Q: What does DFT (PBE) give for Ca2RuH6 (space group #225)?
A: The net spin moment is 0.0 Bohr magnetons per atom.

Task: estimate the r2SCAN+rVV10 result for Rb2KMgCl5 (space group #123).
Answer: calculated energy gap 5.4 eV

Task: estimate the r2SCAN+rVV10 result for Ag4Cr5S10 (space group #12).
Answer: largest atomic magnetic moment 2.63 Bohr magnetons, magnetization 0.26 T, Fermi-level spin polarization magnitude 99 % and energy of the lowest non-ferromagnetic order relative to the ferromagnetic state -5 meV per magnetic atom

Task: estimate the DFT (r2SCAN) result for Co21Sn2B6 (space group #225) (remark: the crystal is unstable).
Answer: exothermicity of reaction with solid S 1.64 eV per S atom

Q: What does r2SCAN+U give for MnTcI2Br4 (space group #5)?
A: The volumetric mass density is 4.44 g cm⁻³.

Q: What does DFT (r2SCAN) give for RbLi2YF6 (space group #4)?
A: The net spin moment is 0.0 Bohr magnetons per atom.

Task: estimate the DFT (r2SCAN) result for NaSbTeO6 (space group #4).
Answer: volumetric mass density 5.79 g cm⁻³, energy relative to the most stable decomposition products 91 meV/atom and cohesion energy 3.92 eV atom⁻¹

Q: What does r2SCAN+U give for Mn2(CO3)(SO3) (space group #146)?
A: The formation energy from the elements is -1.7 eV atom⁻¹.

Task: estimate the hybrid DFT (HSE06) result for enargite-type Cu3PSe4.
Answer: calculated smallest valence-to-conduction band separation at the same k-point 1.13 eV
As measured, Cu3PSe4 (Pmn21) has a band gap of 1.35 eV (optical band gap).

Task: estimate the r2SCANh result for SrSnO3 (space group #74).
Answer: calculated energy gap 3.5 eV
When SrSnO3 (Pnma) is measured, the band gap is 3.93 eV.

Task: estimate the DFT (PBE) result for KPdF3 (space group #62).
Answer: largest atomic magnetic moment 0.93 Bohr magnetons, magnetization 0.00 T and energy of the lowest non-ferromagnetic order relative to the ferromagnetic state -91 meV per magnetic atom

Q: What does r2SCAN+rVV10 give for TlScAlF7 (space group #2) (no spin)?
A: The V/N is 14 A^3/atom.